First-principles data

cubic ThB$_{12}$ (space group No. 225) by AM05 → cell volume per atom 8 Å³/atom
tetragonal Ta$_{2}$Co (space group No. 140) by PBE → cell volume per atom 16 Å³/atom [experimental value: volume = 15.49 Å³/atom (diffraction)]
MnSe2O6 (space group P21/c), -1.5% uniaxial strain along [001] by PBEsol → cell volume per atom 14 Å³/atom
HfTi3O8 (space group Cmmm), -1.5% uniaxial strain along [010] by PBE → cell volume per atom 11 Å³/atom
Ni (space group Fm-3m) by PBEsol → cell volume per atom 10 Å³/atom [experimental value: volume = 10.94 Å³/atom (293 K, diffraction)]
tetragonal CrWVO$_{6}$ (space group No. 113), biaxial ε$_{∥}$ = -1.2%, (001) plane by PBEsol → cell volume per atom 10 Å³/atom
perovskite BaSnO$_{3}$, uniaxially strained by -0.5% along [111] by CHGNet 0.3.0 (machine-learned potential) → cell volume per atom 15 Å³/atom [experimental value: unstrained BaSnO3 (Pm-3m): volume = 13.87 Å³/atom (diffraction)]
trigonal Ga$_{6}$Sb$_{5}$As (space group No. 156) by PBEsol → cell volume per atom 28 Å³/atom
tetragonal Ag$_{6}$InSi (space group No. 123), biaxial ε$_{∥}$ = +0.5%, (001) plane by r2SCAN → cell volume per atom 18 Å³/atom
Rb4PtPdF12 (space group R-3m) by PBE → cell volume per atom 19 Å³/atom
trigonal MoReS$_{4}$ (space group No. 164) by LDA → cell volume per atom 17 Å³/atom
tetragonal TaVC$_{2}$ (space group No. 123) by PET-OMAD-S (machine-learned potential) → cell volume per atom 10 Å³/atom
tetragonal LaYSc$_{2}$O$_{6}$ (space group No. 123) by RPBE → cell volume per atom 14 Å³/atom
SrFe2PbO6 (space group P4/mmm) by PBE → cell volume per atom 12 Å³/atom
CoPd (space group R-3m) by PBE → cell volume per atom 13 Å³/atom
face-centered cubic Au by PET-OMat-S (machine-learned potential) → cell volume per atom 18 Å³/atom [experimental value: volume = 16.96 Å³/atom (diffraction)]
tetragonal Nb$_{2}$Se$_{5}$ (space group No. 139) by PBE → cell volume per atom 40 Å³/atom
R8 Si (space group No. 148), under 7.5 GPa pressure by SCC-DFTB (tight binding) → cell volume per atom 17 Å³/atom [experimental value: Si (Fd-3m) at ambient pressure: volume = 20.02 Å³/atom (diffraction)]
SrCaO2 (space group P-6m2), +1% uniaxial strain along [1-100] by rigid-ion Morse (force field) → cell volume per atom 15 Å³/atom
In2GaAlO6 (space group R3), +2.25% uniaxial strain along [0001] by PBE → cell volume per atom 11 Å³/atom
CsInOS (space group Pmm2) by PBE → cell volume per atom 28 Å³/atom
orthorhombic MgAg$_{2}$ (space group No. 71), uniaxially strained by -0.75% along [001] by LDA → cell volume per atom 17 Å³/atom
CdO (space group P42/mnm) by PET-OMat-S (machine-learned potential) → cell volume per atom 18 Å³/atom [experimental value: CdO (Fm-3m): volume = 12.95 Å³/atom (diffraction)]
LaOCl (space group P4/nmm) by CHGNet 0.3.0+D3(BJ) (machine-learned potential) → cell volume per atom 19 Å³/atom [experimental value: volume = 19.47 Å³/atom (293 K, diffraction)]